- Cd4SSeTe2 (space group Cm): vdW-DF3-opt2 enthalpy of formation -0.47 eV per atom
- L12 Pt3Zr (space group Pm-3m, No. 221), +1.5% biaxial strain parallel to (001), zero out-of-plane strain: DFT-HSE06 lowest Γ-point phonon frequency excluding acoustic modes (imaginary reported as negative) 103.5 1/cm
- ordered Hf0.5Zr0.5Cu2 (space group F-43m, No. 216): DFT-PBEsol volume per atom 14.4 A^3/atom
- ScAcTeO6 (space group P312, No. 149), -2% strain applied along the [0001] axis: MACE-MPA-0+D3(BJ) (machine-learned potential) volume per atom 14.5 A^3/atom
- ordered In0.4Ga0.6As0.4Sb0.6 (space group R3m, No. 160), +1% isotropic strain within the (10-10) plane: DFT-r2SCAN volume per atom 29.2 A^3/atom
- TaWCo6 (space group P4/mmm): EAM (force field) lowest Γ-point phonon frequency excluding acoustic modes (imaginary reported as negative) 115.0 1/cm
- GdGa3O6 (space group R3), -1.2% uniaxial strain along [0001]: DFT-HSE06 calculated E_gap 4.58 eV
- HgCd5Se4Te2 (space group P3m1, No. 156), +4.5% strain applied along the [11-20] axis: DFT-r2SCAN (remark: without LO-TO splitting) highest optical phonon frequency at Γ 190 1/cm
- tungsten oxide WO2 (space group Fm-3m, No. 225), -0.5% isotropic strain within the (001) plane: DFT-r2SCAN volume per atom 9.8 A^3/atom; vs measured: unstrained WO2 (P21/c): volume = 11.09 Å³/atom (diffraction)
- TiRh2Zn (space group P4/mmm): DFT-PBEsol lowest Γ-point phonon frequency excluding acoustic modes (imaginary reported as negative) 142.1 1/cm, basal-plane resistivity due to electron-phonon scattering at 300 K 13.81 micro-ohm cm, phonon-limited resistivity along the c axis at 300 K 94.62 micro-ohm cm, λ_e-ph 0.093, electronic mean free path ℓ at 300 K 23.85 nm
- La2IrRh (space group Fm-3m): vdW-DF-cx calculated E_gap 0.00 eV
- Sc2GeSe (space group R-3m, No. 166), sheared by +1.12% between the [0001] and [1-100] axes: DFT-HSE06 (remark: without LO-TO splitting) highest optical phonon frequency at Γ 265 1/cm
- SnHfSi2CGe3 (space group Cm, No. 8): DFT (LDA) N(E) within ~0.2 eV of E_F 0.174 states/eV per atom
- Ir-Pd-Al compound IrPdAl4 (space group C2/m, No. 12): DFT (LDA) calculated E_gap 0.00 eV
- Ba-Sr-In compound BaSr2In (space group I4/mmm, No. 139): DFT-PBEsol enthalpy of formation -0.24 eV per atom
- potassium lanthanum yttrium oxide K2LaYO4 (space group P2/m, No. 10), sheared by +1.12% between the [010] and [001] axes: DFT-PBEsol (remark: without LO-TO splitting) highest optical phonon frequency at Γ 479 1/cm